Task: estimate the DD-r2SCANH result for SrS2 in C2/c (on the lattice of CaS2).
Answer: calculated band-gap energy 2.9 eV
Experiment gives SrS2 (C2/c) a band gap of 2.47 eV (nanostructure, diffuse reflectance).

Task: estimate the PBEsol result for barium hexafluorotitanate in R-3m (+2.4% uniaxial strain along [11-20]).
Answer: low-frequency dielectric constant 14

Q: What does PBEsol give for AgIrHf4 in P4/mmm?
A: The density of states N(E) averaged over approximately EF ± 0.4 eV is 0.588 states/eV per atom and the largest normal-mode wavenumber at the simulation cell's Brillouin-zone center is 176.8 1/cm.

Q: What does r2SCAN give for scheelite-type scandium vanadate in I41/a (+1% biaxial strain in the (110) plane)?
A: The low-frequency dielectric constant is 22.

Task: estimate the r2SCAN result for VScSi in P4/nmm.
Answer: net magnetic moment μ 0.2 μB per atom

Q: What does PBEsol give for h-Al2Ti (-2% biaxial strain in the (100) plane) (remark: without LO-TO splitting)?
A: The top zone-centre optical mode is 379 1/cm.

Q: What does MACE-MPA-0 (machine-learned potential) give for Mo3Ti2Nb4 in P-3m1?
A: The shear modulus (VRH average) is 34.94 GPa, the Hill Young's modulus EH is 98.28 GPa, the C11 is 221.1 GPa, the C12 is 140.0 GPa, the C13 is 151.1 GPa and the C33 is 258.9 GPa.

Task: estimate the PBEsol result for GaLaCaSi in Amm2.
Answer: νH 0.242, polycrystalline longitudinal sound velocity 4.779 km/s, transverse sound velocity vt of the polycrystalline aggregate 2.787 km/s and ΘD (elastic) 314.5 K

Q: What does optPBE-vdW give for AgNiPt8 in P2/m?
A: The net magnetic moment μ is 0.2 μB per atom.

Q: What does r2SCAN give for MoGeSi in F222 (on the lattice of TiGeSi)?
A: The density of states N(E) averaged over approximately EF ± 0.2 eV is 0.132 states/eV per atom.

Q: What does PBEsol give for Mg3NBi in Pm-3m?
A: The average volume per atom is 17 Å³ per atom.

Task: estimate the rVV10 result for I3BrCl4 in Pm.
Answer: mass density 3.523 g/cm³, mean nearest-neighbour distance 2.467 Å, a-axis lattice constant 6.303 Å, lattice parameter b 7.047 Å, lattice constant c 6.407 Å and β (conventional cell) 93.85 degrees